Computed values

With DFT-PBEsol, we obtain for VWO4 (I-4m2) an electronic density of states near the Fermi level (within about 0.2 eV) of 0.341 states/eV per atom, a VRH shear modulus G of 124.1 GPa, an isotropic Young's modulus in the Voigt–Reuss–Hill (VRH) scheme of 311.3 GPa, a c11 of 733.2 GPa, a c12 of 100.7 GPa and a c13 of 31.33 GPa.
Calculations on W3Mo (P2/m, monoclinic) (under uniaxial strain of -0.75% in the [100] direction) with DFT-PBEsol yield an electronic density of states near the Fermi level (within about 0.2 eV) of 0.495 states/eV per atom and a uniaxial stress σ (positive in tension) of -2.841 GPa.
Calculations on hcp Sc (P63/mmc) (+2.25% biaxial strain in the (10-10) plane) with WC yield an electronic density of states near the Fermi level (within about 0.2 eV) of 2.038 states/eV per atom, an average electron speed at the Fermi level of 2.278 10⁵ m/s, an E_strain of 8.758 meV/atom and a mean biaxial stress (tension positive) of 2.415 GPa.
With DFT (LDA), we obtain for MgAl2 (Fd-3m) (-0.75% biaxial strain in the (001) plane) an electronic density of states near the Fermi level (within about 0.2 eV) of 0.348 states/eV per atom.
Calculations on tantalum heminitride (Ta2N) (P-3m1, trigonal) (under uniaxial strain of -3.6% in the [0001] direction) with DFT-PBEsol yield an electronic density of states near the Fermi level (within about 0.2 eV) of 0.344 states/eV per atom, an average electron speed at the Fermi level of 6.851 10⁵ m/s, an E_strain of 16.66 meV/atom and a uniaxial stress σ (positive in tension) of -11.66 GPa.
Calculations on Cu5NiSn2 (Pm) (+1.6% uniaxial strain along [001]) with DFT-PBEsol yield an electronic density of states near the Fermi level (within about 0.2 eV) of 0.353 states/eV per atom, an E_strain of 1.301 meV/atom and a uniaxial stress σ (positive in tension) of 1.818 GPa.
Calculations on B2 PdLi ((001) biaxial strain, ε∥ = +2%, ε⊥ = 0) with DFT (r2SCAN) yield an electronic density of states near the Fermi level (within about 0.2 eV) of 0.289 states/eV per atom, an average electron speed at the Fermi level of 8.438 10⁵ m/s, an E_strain of 5.022 meV/atom and a mean biaxial stress (tension positive) of 3.216 GPa.
Calculations on Zr2Ti2VN5 (R-3m, rhombohedral) (ε_biax = +0.8% in the (0001) plane) with DFT-PBEsol yield an electronic density of states near the Fermi level (within about 0.2 eV) of 0.486 states/eV per atom, an E_strain of 1.847 meV/atom and a mean biaxial stress (tension positive) of 3.663 GPa.
Calculations on Na2TiMoO6 (P4/mmm, tetragonal) with WC yield an electronic density of states near the Fermi level (within about 0.2 eV) of 0.084 states/eV per atom.
With DFT-PBEsol, we obtain for Zr4Ge3Sn (P3m1, trigonal) (ε_biax = +1.2% in the (0001) plane) an electronic density of states near the Fermi level (within about 0.2 eV) of 0.675 states/eV per atom, an E_strain of 2.040 meV/atom and a mean biaxial stress (tension positive) of 1.429 GPa.
Calculations on orthorhombic PdSn with DFT-PBE yield an electronic density of states near the Fermi level (within about 0.2 eV) of 0.243 states/eV per atom.
Calculations on LuYCo4 (F-43m, cubic) (spin-polarized, FM) with WC yield an electronic density of states near the Fermi level (within about 0.2 eV) of 1.178 states/eV per atom, a degree of spin polarisation around EF of -65.11 % and a largest single-site spin moment (m_max) of 1.123 μ_B.
With DFT-PBE, we obtain for elemental potassium (K) (Im-3m, cubic) an electronic density of states near the Fermi level (within about 0.2 eV) of 0.761 states/eV per atom, an average electron speed at the Fermi level of 8.131 10⁵ m/s, a VRH shear modulus G of 1.21 GPa, an isotropic Young's modulus in the Voigt–Reuss–Hill (VRH) scheme of 3.25 GPa, a c11 of 4.02 GPa and a c12 of 3.38 GPa. In the lab, it shows a shear modulus of 1.3 GPa (bcc), a Young's modulus of 3.6 GPa (bcc), a C11 of 3.7 GPa (cubic, single crystal, 295 K) and a C12 of 3.15 GPa (single crystal, 298 K).
With optB88-vdW, we obtain for Na6ZnSn2 (C2/m) (+2.4% biaxial strain in the (010) plane) an electronic density of states near the Fermi level (within about 0.2 eV) of 0.117 states/eV per atom.
Calculations on HfTi3Si4 (Pm, monoclinic) ((001) biaxial strain, ε∥ = +2.4%, ε⊥ = 0) with DFT-PBE yield an electronic density of states near the Fermi level (within about 0.2 eV) of 0.322 states/eV per atom and a mean biaxial stress (tension positive) of 7.657 GPa.
Calculations on rock-salt hafnium(IV) carbide with DFT-PBEsol yield an electronic density of states near the Fermi level (within about 0.2 eV) of 0.144 states/eV per atom, a VRH shear modulus G of 194.5 GPa, an isotropic Young's modulus in the Voigt–Reuss–Hill (VRH) scheme of 465.4 GPa, a c11 of 555.6 GPa, a c12 of 105.4 GPa and a c44 of 176.4 GPa. In the lab, HfC (Fm-3m) shows a shear modulus of 179 GPa (rock salt), a Young's modulus of 410 GPa (reference value at or below room temperature), a C11 of 500 GPa, a C12 of 114 GPa (B1 NaCl, 298 K) and a C44 of 180 GPa (B1 NaCl, 298 K).